Computed values

Q: What does DFT-PBE give for platinum diphosphide (PtP<sub>2</sub>) (C2/c)?
A: The softest optical mode frequency at q = 0 (negative if unstable) is 99.01 cm⁻¹.

Q: What does revTPSS give for tetragonal rutile vanadium(IV) oxide?
A: The N(E) within ~0.2 eV of E<sub>F</sub> is 0.486 states/eV per atom, the spin polarization near the Fermi level is 99.88 % and the maximum atom-resolved spin moment is 1.072 Bohr magnetons.

Task: estimate the DFT-PBEsol result for the indium gallium aluminum oxide InGa<sub>2</sub>AlO<sub>6</sub> (Cm) (-0.8% biaxial strain parallel to (001)) (remark: doubtful).
Answer: hole eff. mass (directional harmonic avg.) 3.323 m0

Task: estimate the RPBE result for the europium silver indium arsenide Eu<sub>4</sub>Ag<sub>3</sub>InAs<sub>4</sub> (P-6m2).
Answer: maximum atom-resolved spin moment 7.149 Bohr magnetons

Q: What does PBE+U give for the europium palladium boride EuPd<sub>4</sub>B<sub>4</sub> (P4<sub>2</sub>/n)?
A: The unit cell dimension a is 7.786 Å and the c-axis lattice parameter is 4.045 Å.

Q: What does DFT (LDA) give for graphite (carbon) (P6<sub>3</sub>/mmc) (+2% biaxial strain parallel to (0001))?
A: The atomic volume is 8.8 A^3/atom.
Measurements on unstrained C (P63/mmc) find a volume of 8.82 Å³/atom (diffraction).

Task: estimate the PBEsol+D3 result for LiAsI<sub>4</sub> (C2/m).
Answer: hole eff. mass (directional harmonic avg.) 0.853 m0, modulus of rigidity (Hill average) 13.17 GPa, isotropic Young's modulus in the Voigt–Reuss–Hill (VRH) scheme 33.05 GPa and Poisson's ratio (Voigt–Reuss–Hill average) 0.255

Q: What does SevenNet-0 (machine-learned potential) give for CdScInO4 (R3m) (+3% uniaxial strain along [0001])?
A: The energy difference ΔE with respect to the unstrained lattice is 6.070 meV/atom and the uniaxial stress σ (positive in tension) is 4.596 GPa.

Task: estimate the r2SCAN+rVV10 result for WPBr (P-6m2).
Answer: N(E) within ~0.2 eV of E<sub>F</sub> 0.905 states/eV per atom

Q: What does DFT-r2SCAN give for the lead cadmium sulfide PbCdS<sub>2</sub> (P3m1)?
A: The effective mass of electrons is 0.42 m0.

Q: What does DFT (LDA) give for zinc-blende CdTe (F-43m) (-0.75% biaxial strain in the (001) plane)?
A: The calculated minimum vertical band gap is 0.675 eV.
In experiments on unstrained CdTe (zinc blende, F-43m), the band gap is 1.5 eV.

Task: estimate the DFT-PBE result for the Hf-Pt compound Hf<sub>3</sub>Pt (P6<sub>3</sub>/mmc).
Answer: N(E) within ~0.2 eV of E<sub>F</sub> 1.007 states/eV per atom

Task: estimate the DFT-PBE result for wurtzite MgTe (P63mc) (+0.5% biaxial strain in the (0001) plane).
Answer: effective mass of electrons 0.17 m0

Q: What does MACE-MPA-0 (machine-learned potential) give for HfMn<sub>3</sub>Fe<sub>3</sub>SiGe<sub>5</sub> (P2)?
A: The atomic volume is 13.8 A^3/atom.

Task: estimate the HSE06@PBE result for In2Au2O3Se3 (C2).
Answer: calculated VBM–CBM gap 0.52 eV

Task: estimate the LDA (VWN) result for the Ta-Nb-Bi compound TaNb<sub>5</sub>Bi<sub>6</sub> (Cm).
Answer: calculated VBM–CBM gap 0.00 eV

Q: What does DFT-PBEsol give for the potassium sodium silver antimonide KNa<sub>4</sub>AgSb<sub>2</sub> (R-3m)?
A: The volumetric mass density is 3.449 g/cm³, the mean nearest-neighbour (NN) spacing is 3.025 Å, the unit cell dimension a is 5.337 Å, the c-axis lattice parameter is 28.25 Å and the average nearest-neighbor distance at the 2-coordinate Ag site is 2.629 Å.

Task: estimate the DFT-r2SCAN result for cadmium(II) sulfide (CdS) (F-43m) (with the lattice vectors of CdSe) (remark: without LO-TO splitting).
Answer: maximum zone-center phonon frequency (no LO-TO splitting) 176 cm⁻¹
Experiment gives CdS (F-43m) a highest zone-centre phonon of 246 cm⁻¹ (film, 4.1 nm, 100 K, in situ resonant Raman).

Q: What does PET-OMAD-S (machine-learned potential) give for hafnium(IV) silicate (HfSiO<sub>4</sub>) (Cmmm)?
A: The softest optical mode frequency at q = 0 (negative if unstable) is 141.1 cm⁻¹.

Task: estimate the DFT (LDA) result for In<sub>2</sub>PSb (P3m1) (biaxially strained by +1% in the (0001) plane, cell otherwise fixed).
Answer: N(E) within ~0.2 eV of E<sub>F</sub> 0.059 states/eV per atom, energy difference ΔE with respect to the unstrained lattice 2.258 meV/atom and mean in-plane normal stress in the tension-positive convention 1.237 GPa

Task: estimate the PBE+D3(BJ) result for triniobium octabromide (Nb<sub>3</sub>Br<sub>8</sub>) (R-3m) (+1% biaxial strain parallel to (0001)).
Answer: atomic volume 25.6 A^3/atom
Experiment gives unstrained Nb3Br8 (R-3m) a volume of 25.64 Å³/atom (diffraction).

Task: estimate the PET-OMat-S (machine-learned potential) result for CdLiBi (P4/nmm) (on the lattice of MgLiBi) (remark: without LO-TO splitting).
Answer: maximum zone-center phonon frequency (no LO-TO splitting) 291 cm⁻¹

Task: estimate the WC result for wurtzite indium monoantimonide (P6<sub>3</sub>mc).
Answer: atomic volume 35.0 A^3/atom
When InSb (F-43m) is measured, the volume is 34.12 Å³/atom (diffraction).

Q: What does DFT-PBE give for the Mg-Ni compound Mg<sub>2</sub>Ni (I4/mcm) (20 GPa)?
A: The N(E) within ~0.4 eV of E<sub>F</sub> is 0.362 states/eV per atom and the enthalpy relative to the P6222 phase is 6.89 meV/atom.

Task: estimate the rSCAN result for rutile germanium oxide (remark: doubtful: it includes the strain energy of another functional's geometry).
Answer: relative energy E<sub>rel</sub> (reference: Pbcn structure) -35.96 meV/atom

Task: estimate the DFT-PBE result for HfTiSi<sub>2</sub>C<sub>4</sub> (P3m1) (-1.5% biaxial strain parallel to (0001)).
Answer: atomic volume 12.3 A^3/atom

Q: What does DFT-PBE give for the strontium silver oxide Sr<sub>2</sub>AgO<sub>4</sub> (I4/mmm) (uniaxially strained by +1.5% along [100])?
A: The energy difference ΔE with respect to the unstrained lattice is 1.681 meV/atom and the uniaxial stress σ (positive in tension) is 2.532 GPa.

Q: What does DFT (LDA) give for delafossite copper(I) chromite (with the lattice vectors of PdCrO<sub>2</sub>)?
A: The maximum atom-resolved spin moment is 2.738 Bohr magnetons.
Measurements on unstrained CuCrO2 (R-3m) find an ordered moment of 2.8 μB (single crystal, for Cr, 5 K, neutron diffraction).

Q: What does HSE06@PBE give for SnGeSiO<sub>6</sub> (P2)?
A: The calculated minimum vertical band gap is 4.812 eV.

Task: estimate the DFT-PBEsol result for In<sub>4</sub>AlSb<sub>2</sub>As<sub>3</sub> (C2).
Answer: E<sub>form</sub> -0.16 eV/atom

Q: What does DFT-PBE give for the tin cadmium mercury telluride Sn<sub>2</sub>CdHgTe<sub>4</sub> (Cm)?
A: The hole eff. mass (directional harmonic avg.) is 0.247 m0.

Q: What does DFT-PBEsol give for the Sc-Ag-Mg compound ScAg<sub>2</sub>Mg (Fm-3m) (-2.4% biaxial strain parallel to (110))?
A: The volumetric mass density is 6.635 g/cm³, the mean nearest-neighbour (NN) spacing is 2.805 Å, the minimum first-shell coordination distance d<sub>min</sub> of Sc is 2.823 Å, the largest Sc–ligand distance in the first coordination shell is 2.880 Å and the lattice strain perpendicular to the (110) planes is 1.792 %.